Calculated properties

crystal; space group; case; method; remark; cell volume per atom [Å^3/atom]; lab value
KAg2Cu3P2; R-3m; -; hybrid DFT (HSE06); -; 19.6; -
K2BeGeCl6; R3; -; DFT (PBEsol); -; 30.3; -
Pb4CdSnTe6; P-3m1; -; DFT (r2SCAN); -; 33.2; -
ordered Mg0.25Zn0.75O; P-43m; under an applied pressure of 2 GPa; rigid-ion Morse (force field); -; 11.6; -
CoSi; C2/m; -; DFT (PBEsol); doubtful: it relaxed to a cell whose proportions differ from the given one's by over 8%; 11.9; -
alpha-V2O5; Pmmn; -; DFT (r2SCAN); -; 12.7; volume 12.80 Å³/atom (292 K, diffraction)
SbAsO2F2; P1; -; rVV10; -; 16.8; -
Ta2AuSi; P4/mmm; -; DFT (PBEsol); -; 15.9; -
BeMg2Zn2Te5; R3m; +1.2% uniaxial strain along [1-100]; PET-OMAD-S+D3(BJ) (machine-learned potential); -; 27.8; -
damiaoite (PtIn2); -; -2.4% (111) biaxial strain; DFT-LDA; -; 20.7; unstrained PtIn2 (Fm-3m): volume 21.48 Å³/atom (diffraction)
Mn3Ga; Fm-3m; -; hybrid DFT (HSE06); -; 16.0; -
TiHfNbC3; Imm2; -; AM05; -; 11.1; -
Mg3N2; R-3c; at 16 GPa; DFT (PBEsol); -; 10.7; -
GeS2; P42/mnm; -; DFT-LDA; -; 19.0; GeS2 (I-42d): volume 22.88 Å³/atom (diffraction)
VNbMo4; P-3m1; -; HSEsol; -; 15.0; -
SrAl2S2Se2; Cccm; -; DFT (r2SCAN); -; 25.5; -
LaSc2AlN4; Pmmm; -; hybrid DFT (HSE06); -; 12.4; -
CuCrO2; Cmcm; uniaxial strain ε = +1.5% along [100]; optPBE-vdW; -; 11.2; unstrained CuCrO2 (R-3m): volume 10.91 Å³/atom (diffraction)
Cu2SiS3; Imm2; -; DFT (PBEsol); -; 17.1; -
ZnPt2Si2; C2/m; -; DFT (r2SCAN); -; 16.1; -
NaLiCa2AsP; Pm; 2 + 2 superlattice; DFT (PBEsol); -; 24.5; -
CsMg4P3; P4/mmm; -; MACE-MPA-0 (machine-learned potential); -; 25.1; -
TmLa2O4I; P4/mmm; -; SevenNet-l3i5 (machine-learned potential); -; 19.9; -
Ba3Sr3S2Se4; C2; -; DFT (PBEsol); -; 31.3; -